Relaxed structures from a DFT study of Gd on Pb's site in PbSe (Fm-3m)

They can include metastable forms and reference structures, such as a clean host or a free molecule. Learned potentials proposed many of the starting structures, and made any amorphous part.

A periodic cell (GdPb26Se27, charge +1), relaxed in r2SCAN+rVV10:
54
Lattice="9.2109 0 -9.2109 0 9.2109 -9.2109 9.2109 9.2109 0" pbc="T T T"
Se 9.2 9.206 -15.503
Se 12.28 12.273 -15.36
Pb 15.348 12.286 -15.351
Se 15.361 15.358 -15.37
Pb 12.298 15.343 -15.342
Pb 9.214 3.086 -12.287
Se 9.205 6.138 -12.276
Se 6.139 9.208 -12.295
Pb 9.207 9.21 -12.295
Se 12.28 9.21 -12.283
Se 9.209 12.277 -12.272
Pb 12.287 12.286 -12.288
Se 15.356 12.272 -12.285
Pb 9.221 15.337 -12.285
Pb 15.35 15.337 -12.292
Se 12.273 15.356 -12.281
Se 9.213 2.899 -9.219
Pb 6.141 3.086 -9.214
Pb 12.28 3.089 -9.213
Se 6.154 6.14 -9.226
Pb 9.215 6.14 -9.21
Se 12.266 6.141 -9.213
Se 2.927 9.208 -9.234
Pb 6.131 9.214 -9.22
Se 9.213 9.209 -9.219
Pb 12.295 9.216 -9.206
Se 15.497 9.211 -9.201
Se 6.157 12.281 -9.223
Pb 9.211 12.301 -9.215
Se 12.27 12.281 -9.213
Pb 6.142 15.337 -9.21
Pb 12.291 15.338 -9.212
Se 9.212 15.514 -9.218
Se 6.153 3.065 -6.156
Se 3.067 6.149 -6.152
Se 9.22 6.14 -6.167
Se 6.145 9.21 -6.152
Se 9.22 12.28 -6.16
Pb 6.127 0.003 -6.127
Pb 3.081 3.087 -6.133
Pb 9.211 3.086 -6.147
Pb 6.143 6.136 -6.135
Pb 3.094 9.216 -6.12
Pb 9.219 9.214 -6.132
Se 12.289 9.209 -6.142
Pb 9.214 15.338 -6.134
Pb 3.091 0.001 -3.09
Se 3.064 3.064 -3.067
Pb 6.135 3.08 -3.085
Pb 3.086 6.135 -3.074
Se 6.143 6.146 -3.076
Pb 6.118 9.212 -3.095
Se 9.227 9.212 -2.934
Gd 9.212 9.211 -0.006

A periodic cell (GdPb63Se64, charge +1), relaxed in r2SCAN+rVV10:
128
Lattice="-12.2813 0 12.2813 0 12.2813 12.2813 -12.2813 12.2813 0" pbc="T T T"
Gd 0.001 -0.001 -0.001
Pb -3.079 3.081 0.001
Pb -6.14 6.141 0.001
Pb -9.203 9.204 0.002
Se -12.282 12.283 2.922
Pb -3.079 0.001 3.08
Pb -6.141 3.077 3.074
Se -3.068 3.071 3.069
Pb 0 3.082 3.08
Pb -9.205 6.141 3.077
Se -6.14 6.142 3.069
Pb -3.075 6.144 3.076
Pb -12.28 9.203 3.079
Se -9.212 9.213 3.07
Pb -6.139 9.21 3.077
Pb -9.2 12.283 3.082
Pb -6.14 0 6.141
Pb -9.208 3.078 6.142
Se -6.14 3.069 6.141
Pb -3.073 3.077 6.142
Pb -12.281 6.141 6.141
Se -9.212 6.142 6.142
Pb -6.14 6.143 6.142
Se -3.068 6.142 6.141
Pb 0.001 6.141 6.142
Se -12.28 9.215 6.136
Pb -9.205 9.209 6.144
Se -6.14 9.215 6.142
Pb -3.074 9.209 6.142
Se -15.349 12.282 6.138
Se -9.213 12.283 6.137
Pb -6.14 12.281 6.141
Se -12.281 15.35 6.136
Pb -12.28 12.283 6.164
Pb -9.202 0.002 9.204
Pb -12.28 3.08 9.203
Se -9.212 3.071 9.214
Pb -6.14 3.078 9.209
Se -12.281 6.135 9.222
Pb -9.206 6.143 9.207
Se -6.14 6.142 9.214
Pb -3.075 6.141 9.207
Se -15.349 9.217 9.214
Pb -12.28 9.2 9.203
Se -9.212 9.215 9.215
Pb -6.14 9.209 9.208
Se -3.068 9.212 9.214
Se -18.424 12.282 9.214
Pb -15.365 12.283 9.198
Se -12.28 12.282 9.194
Pb -9.199 12.283 9.201
Se -6.135 12.283 9.215
Pb -3.079 12.282 9.202
Se -15.349 15.348 9.214
Se -9.213 15.35 9.214
Pb -12.281 15.365 9.2
Se -12.28 18.429 9.221
Pb -12.279 21.485 9.206
Se -12.281 2.923 12.283
Pb -9.202 3.081 12.282
Se -15.341 6.136 12.283
Se -9.22 6.136 12.282
Pb -6.14 6.141 12.282
Pb -12.281 6.165 12.282
Se -18.427 9.215 12.283
Pb -15.36 9.2 12.283
Se -12.281 9.188 12.282
Pb -9.199 9.201 12.283
Se -6.133 9.215 12.283
Se -21.64 12.283 12.281
Pb -18.399 12.284 12.283
Se -15.37 12.282 12.282
Pb -12.281 12.282 12.282
Se -9.192 12.282 12.282
Pb -6.162 12.284 12.282
Se -2.921 12.283 12.285
Se -18.427 15.35 12.282
Se -6.134 15.35 12.282
Pb -15.363 15.365 12.282
Se -12.281 15.377 12.282
Pb -9.199 15.365 12.282
Se -15.341 18.429 12.282
Pb -12.281 18.402 12.283
Se -9.22 18.429 12.282
Pb -15.356 21.484 12.283
Se -12.28 21.64 12.282
Se -12.281 6.136 15.343
Se -18.426 12.282 15.35
Se -21.494 15.352 15.35
Se -12.281 18.429 15.343
Se -15.348 9.215 15.351
Pb -12.28 9.2 15.363
Se -9.212 9.217 15.351
Pb -15.363 12.283 15.364
Se -12.281 12.282 15.371
Pb -9.196 12.283 15.366
Se -6.137 12.282 15.351
Se -15.349 15.35 15.351
Se -9.212 15.348 15.351
Pb -18.42 15.356 15.356
Pb -12.281 15.365 15.364
Pb -21.486 18.425 15.359
Se -18.421 18.423 15.351
Pb -15.355 18.422 15.357
Pb -18.421 21.488 15.358
Se -15.349 21.493 15.351
Se -12.28 9.215 18.429
Se -15.348 12.282 18.428
Pb -12.281 12.284 18.401
Se -9.212 12.282 18.426
Se -18.421 15.349 18.422
Se -12.281 15.35 18.428
Pb -21.488 15.356 18.424
Pb -15.354 15.356 18.422
Se -21.494 18.423 18.423
Pb -18.422 18.423 18.423
Se -15.349 18.423 18.422
Pb -21.486 21.488 18.423
Se -18.421 21.496 18.423
Pb -15.354 21.488 18.424
Pb -18.422 15.356 21.49
Se -15.349 15.352 21.495
Pb -21.486 18.422 21.488
Se -18.422 18.423 21.495
Pb -15.356 18.425 21.488
Se -21.492 21.493 21.495
Pb -18.42 21.488 21.49
Se -12.279 12.283 21.641

A periodic cell (GdPb26Se27, charge +1), relaxed in HSE06:
54
Lattice="9.2109 0 -9.2109 0 9.2109 -9.2109 9.2109 9.2109 0" pbc="T T T"
Se 9.206 9.209 -15.483
Se 12.286 12.275 -15.358
Pb 15.35 12.288 -15.352
Se 15.36 15.351 -15.367
Pb 12.295 15.348 -15.344
Pb 9.215 3.086 -12.286
Se 9.207 6.143 -12.278
Se 6.144 9.209 -12.284
Pb 9.204 9.211 -12.281
Se 12.277 9.21 -12.281
Se 9.209 12.275 -12.273
Pb 12.286 12.288 -12.287
Se 15.353 12.273 -12.29
Pb 9.221 15.336 -12.281
Pb 15.351 15.342 -12.289
Se 12.272 15.353 -12.282
Se 9.212 2.921 -9.217
Pb 6.142 3.088 -9.214
Pb 12.282 3.088 -9.217
Se 6.153 6.144 -9.222
Se 12.268 6.144 -9.218
Pb 9.216 6.156 -9.21
Se 2.947 9.209 -9.223
Pb 6.143 9.211 -9.223
Se 9.212 9.212 -9.216
Pb 12.282 9.214 -9.203
Se 15.478 9.213 -9.213
Se 6.157 12.275 -9.22
Pb 9.213 12.286 -9.214
Se 12.27 12.276 -9.212
Pb 6.146 15.338 -9.209
Pb 12.288 15.339 -9.21
Se 9.211 15.492 -9.221
Se 6.15 3.07 -6.153
Se 9.211 6.145 -6.162
Se 6.152 9.211 -6.155
Se 12.279 9.212 -6.15
Se 9.216 12.274 -6.16
Pb 3.079 3.083 -6.135
Pb 9.212 3.087 -6.145
Se 3.073 6.144 -6.147
Pb 6.141 6.137 -6.137
Pb 3.099 9.212 -6.118
Pb 9.224 9.214 -6.147
Pb 15.335 9.211 -6.126
Pb 9.218 15.337 -6.139
Pb 3.091 0.001 -3.091
Se 3.066 3.069 -3.071
Pb 6.136 3.078 -3.081
Pb 3.083 6.135 -3.074
Se 6.139 6.144 -3.082
Pb 6.117 9.211 -3.1
Se 9.22 9.209 -2.955
Gd 9.213 9.206 -0.008

A periodic cell (GdPb26Se27, net moment 1 μB), relaxed in HSE06:
54
Lattice="9.2109 0 -9.2109 0 9.2109 -9.2109 9.2109 9.2109 0" pbc="T T T"
Se 9.205 9.214 -15.5
Se 12.284 12.263 -15.358
Pb 15.352 12.294 -15.354
Se 15.361 15.365 -15.369
Pb 12.3 15.335 -15.342
Pb 9.213 3.09 -12.284
Se 9.207 6.147 -12.278
Se 6.136 9.213 -12.293
Pb 9.204 9.209 -12.298
Se 12.274 9.211 -12.28
Se 9.207 12.267 -12.271
Pb 12.288 12.294 -12.287
Se 15.354 12.263 -12.288
Pb 9.217 15.329 -12.287
Pb 15.347 15.333 -12.294
Se 12.271 15.365 -12.281
Se 9.215 2.901 -9.215
Pb 6.145 3.09 -9.216
Pb 12.284 3.095 -9.213
Se 6.151 6.147 -9.223
Pb 9.213 6.131 -9.214
Se 12.263 6.152 -9.213
Se 2.928 9.215 -9.225
Pb 6.128 9.211 -9.222
Se 9.212 9.21 -9.217
Pb 12.298 9.214 -9.205
Se 15.495 9.206 -9.209
Se 6.159 12.269 -9.223
Pb 9.217 12.302 -9.213
Se 12.273 12.273 -9.213
Pb 6.142 15.332 -9.212
Pb 12.287 15.335 -9.212
Se 9.207 15.516 -9.222
Se 6.153 3.056 -6.156
Se 9.217 6.151 -6.166
Se 6.15 9.211 -6.154
Se 9.218 12.272 -6.157
Pb 6.126 0.001 -6.126
Pb 3.086 3.091 -6.132
Pb 9.216 3.093 -6.144
Pb 6.145 6.131 -6.139
Se 3.071 6.157 -6.149
Pb 3.097 9.214 -6.117
Pb 9.222 9.213 -6.13
Se 12.289 9.208 -6.141
Pb 9.217 15.334 -6.138
Pb 3.091 0 -3.091
Se 3.063 3.056 -3.068
Pb 6.135 3.089 -3.087
Pb 3.081 6.13 -3.073
Se 6.14 6.157 -3.079
Pb 6.117 9.211 -3.098
Se 9.221 9.205 -2.935
Gd 9.211 9.211 -0.006

A periodic cell (GdPb26Se27, charge +1), relaxed in DD-RSH-CAM:
54
Lattice="9.2109 0 -9.2109 0 9.2109 -9.2109 9.2109 9.2109 0" pbc="T T T"
Se 9.204 9.208 -15.492
Se 12.283 12.275 -15.359
Pb 15.349 12.287 -15.352
Se 15.36 15.354 -15.368
Pb 12.295 15.345 -15.344
Pb 9.214 3.085 -12.286
Se 9.206 6.141 -12.277
Se 6.14 9.209 -12.29
Pb 9.205 9.211 -12.295
Se 12.278 9.21 -12.283
Se 9.209 12.277 -12.273
Pb 12.287 12.287 -12.288
Se 15.354 12.273 -12.288
Pb 9.22 15.338 -12.284
Pb 15.35 15.341 -12.29
Se 12.272 15.354 -12.282
Se 9.213 2.914 -9.218
Pb 6.142 3.086 -9.214
Pb 12.282 3.087 -9.215
Se 6.153 6.142 -9.224
Pb 9.216 6.142 -9.21
Se 12.267 6.143 -9.215
Se 2.937 9.209 -9.227
Pb 6.131 9.212 -9.222
Se 9.213 9.211 -9.217
Pb 12.295 9.214 -9.205
Se 15.487 9.212 -9.209
Se 6.157 12.278 -9.221
Pb 9.213 12.295 -9.214
Se 12.271 12.279 -9.213
Pb 6.144 15.339 -9.21
Pb 12.29 15.339 -9.211
Se 9.211 15.503 -9.22
Se 6.151 3.067 -6.154
Se 9.214 6.142 -6.164
Se 6.148 9.211 -6.153
Se 9.217 12.278 -6.16
Pb 6.128 0.001 -6.128
Pb 3.081 3.083 -6.135
Pb 9.212 3.085 -6.145
Se 3.071 6.146 -6.149
Pb 6.143 6.136 -6.136
Pb 3.097 9.214 -6.119
Pb 9.222 9.213 -6.134
Se 12.285 9.211 -6.146
Pb 9.217 15.339 -6.137
Pb 3.089 0.001 -3.089
Se 3.064 3.067 -3.069
Pb 6.136 3.079 -3.082
Pb 3.082 6.136 -3.074
Se 6.14 6.145 -3.079
Pb 6.119 9.211 -3.098
Se 9.223 9.21 -2.944
Gd 9.212 9.21 -0.007

A periodic cell (GdPb26Se27, net moment 1 μB), relaxed in DD-RSH-CAM:
54
Lattice="9.2109 0 -9.2109 0 9.2109 -9.2109 9.2109 9.2109 0" pbc="T T T"
Se 9.209 9.213 -15.477
Se 12.285 12.269 -15.357
Se 15.359 15.36 -15.368
Pb 12.298 15.341 -15.342
Pb 9.217 3.086 -12.285
Se 9.204 6.145 -12.282
Se 6.14 9.212 -12.289
Pb 9.206 9.21 -12.283
Se 12.273 9.21 -12.278
Se 9.206 12.269 -12.272
Pb 12.287 12.29 -12.285
Se 15.353 12.27 -12.288
Pb 9.217 15.334 -12.283
Pb 15.345 15.338 -12.294
Se 12.273 15.359 -12.282
Se 9.216 2.926 -9.214
Pb 6.145 3.088 -9.214
Pb 12.287 3.089 -9.215
Se 6.147 6.146 -9.225
Pb 9.213 6.145 -9.214
Se 12.267 6.151 -9.213
Se 2.951 9.214 -9.221
Pb 6.142 9.212 -9.222
Se 9.211 9.211 -9.216
Pb 12.284 9.215 -9.205
Se 15.473 9.207 -9.213
Se 6.157 12.27 -9.223
Pb 9.216 12.289 -9.211
Se 12.274 12.276 -9.212
Pb 6.146 15.333 -9.212
Pb 12.284 15.337 -9.212
Se 9.207 15.492 -9.222
Se 6.151 3.062 -6.153
Se 9.217 6.151 -6.163
Se 6.153 9.21 -6.157
Se 9.219 12.275 -6.156
Pb 6.126 0.002 -6.125
Pb 3.086 3.086 -6.132
Pb 9.215 3.089 -6.143
Pb 6.144 6.134 -6.141
Se 3.071 6.15 -6.148
Pb 3.101 9.211 -6.117
Pb 9.222 9.215 -6.145
Se 12.284 9.209 -6.145
Pb 6.145 12.29 -6.144
Pb 9.218 15.335 -6.143
Pb 3.09 0.001 -3.091
Se 3.065 3.062 -3.069
Pb 6.134 3.084 -3.083
Pb 3.077 6.133 -3.075
Se 6.139 6.152 -3.08
Pb 6.116 9.211 -3.102
Se 9.214 9.207 -2.958
Gd 9.213 9.208 -0.007
